Computed values

| compound | space group | case | functional | remark | result | lab value |
|---|---|---|---|---|---|---|
| GaCoMn$_{2}$ | F$\bar{4}$3m, #216 | vanadium dopant on a Co site, substitution level 1/8 | PBEsol | doubtful | maximum atom-resolved spin moment 2.575 μB | - |
| RhIrMn$_{3}$Se$_{8}$ | Cm, #8 | - | HSE06 | not the ground state | maximum atom-resolved spin moment 4.625 μB; E$_{mix}$ (ref. Mn$_{3}$Rh$_{2}$Se$_{8}$ and Mn$_{3}$Ir$_{2}$Se$_{8}$, both C2/m) 0.212 meV/atom | - |
| Cs2Cu3SnF12 | R-3m | - | r²SCAN+D3(BJ) | not the ground state | maximum atom-resolved spin moment 0.798 μB | Cs2Cu3SnF12 (monoclinic low-temperature phase, P21/c): ordered moment = 0.52 μB (for Cu, 10 K, neutron powder diffraction) |
| Bi$_{2}$RuNaO$_{6}$ | P2$_{1}$/c, #14 | (001) facet, 8.0 Å thin film | HISS | not the ground state | maximum atom-resolved spin moment 1.673 μB | - |
| CoAuO$_{2}$ | R$\bar{3}$m, #166 | (11$\bar{2}$0) facet, 10.0 Å thin film | r2SCAN | - | maximum atom-resolved spin moment 2.646 μB | - |
| AgCuF3 | Pnma | (001) surface, 5.5 Å film | HSE06 | doubtful | maximum atom-resolved spin moment 0.823 μB | - |
| RbGdSe2 | R-3m | - | HSE06 | - | maximum atom-resolved spin moment 6.871 μB | - |
| NiRb$_{2}$Cl$_{5}$ | I4mm, #107 | - | r²SCAN+rVV10 | - | maximum atom-resolved spin moment 0.845 μB | - |
| FeVSb | P6$_{3}$/mmc, #194 | - | HISS | doubtful | maximum atom-resolved spin moment 2.390 μB | - |
| FeYF$_{6}$ | Fm$\bar{3}$m, #225 | - | r2SCAN | - | maximum atom-resolved spin moment 4.208 μB | - |
| AlNbO4 | F-43m | P substituting for O, 1 in 16 | AM05 | doubtful: differences from other cells or methods may come from unequal k-meshes, smearings or other settings | maximum atom-resolved spin moment 0.373 μB | - |
| tetragonal perovskite strontium hafnate | - | Re dopant on a Hf site, substitution level 1/8 | r2SCAN | doubtful: two programs disagree under PBEsol | maximum atom-resolved spin moment 1.688 μB | - |
| FeZn$_{14}$S$_{6}$Se$_{9}$ | P1, #1 | - | r²SCAN+rVV10 | - | maximum atom-resolved spin moment 3.376 μB | - |
| Ba$_{3}$SSe$_{2}$ | C2/c, #15 | As dopant on a S site, substitution level 1/6 | r2SCAN | doubtful: two programs disagree under PBEsol | maximum atom-resolved spin moment 0.666 μB | - |
| AgCr$_{2}$S$_{4}$ | I4$_{1}$/amd, #141 | - | HSEsol | - | maximum atom-resolved spin moment 3.011 μB | - |
| Rb2NaMnO4 | P21/m | (010) surface, 8.9 Å film | PBEsol | - | maximum atom-resolved spin moment 1.452 μB | - |
| MnMg$_{2}$Cl$_{6}$ | - | atomically thin sheet | PBEsol | - | maximum atom-resolved spin moment 4.448 μB | - |
| neptunium trichloride (NpCl$_{3}$) | P6$_{3}$/m, #176 | (0001) facet, 10.5 Å thin film | r2SCAN | - | maximum atom-resolved spin moment 3.962 μB | - |
| RuYO$_{3}$ | Pnma, #62 | (100) facet, 5.8 Å thin film | vdW-DF-C09 | - | maximum atom-resolved spin moment 0.018 μB | - |
| iron metagermanate clinopyroxene | - | - | HSE12 | - | maximum atom-resolved spin moment 3.630 μB | - |
| chromium antimony triselenide (CrSbSe$_{3}$) | Pnma, #62 | - | mBEEF | - | maximum atom-resolved spin moment 3.203 μB | - |
| AgRb$_{2}$Br$_{3}$ | Pnma, #62 | neutral Ag monovacancy, 48-site supercell | r2SCAN | - | maximum atom-resolved spin moment 0.094 μB | - |
| Al$_{5}$Cu$_{3}$NiCo | P4mm, #99 | (110) facet, 6.2 Å thin film | r²SCAN+rVV10 | - | maximum atom-resolved spin moment 1.284 μB | - |
| FeMo$_{2}$Ta$_{3}$ | P4/mmm, #123 | (110) facet, 6.7 Å thin film | PBEsol | doubtful | maximum atom-resolved spin moment 0.858 μB | - |